DFT results

compound	space group	system	measured	functional	volume [Å³/atom]
HfTi7Si8	Pm	-4.5% biaxial strain in the (001) plane	-	PET-OMat-S (machine-learned potential)	14.6
GaP	P63/mmc	-	GaP (F-43m): volume = 20.24 Å³/atom (diffraction)	DFT (PBEsol)	16.6
vacancy-ordered double perovskite Cs2HfI6	-	-	volume = 43.46 Å³/atom (diffraction)	SevenNet-0+D3(BJ) (machine-learned potential)	43.1
SnNb3Ge4	Pmm2	-	-	DFT (PBE)	21.1
Sn3S5Se	P3m1	at 1.5 GPa	-	PBE+D3(BJ)	22.0
Ni3Cu3Sn2	R3m	at 6 GPa	-	MACE-MPA-0 (machine-learned potential)	13.1
Hf2WC3	I4/mmm	-	-	DFT (PBE)	11.8
VHf2TaO8	P2/m	-	-	SevenNet-l3i5 (machine-learned potential)	12.2